Calculated properties

Formula & Space group & System & Method & Result & observed \\
\hline
BC8 carbon & - & - & GW (G0W0@PBE) & calculated smallest direct gap 3.693 eV & C (diamond): smallest direct gap = 7.3 eV (E0' transition) \\
Sb₆SeS₅ & P1, triclinic & pressurized to 2 GPa & HSE06+D3(BJ) & electronic DOS in a window of about ±0.4 eV centered on the Fermi energy 0.075 states/eV per atom & - \\
silicon dioxide & P6₃22, hexagonal & under uniaxial strain of -2.4% in the [0001] direction, other dimensions fixed & r2SCAN & calculated smallest direct gap 6.189 eV & unstrained SiO2 (P42/mnm): optical gap = 8.75 eV (single crystal, 290 K, optical absorption threshold) \\
Mn2PdNiSb2 & R3m & +2% biaxial strain in the (0001) plane & r2SCAN & magnetic moment per atom 1.38 μB per atom & - \\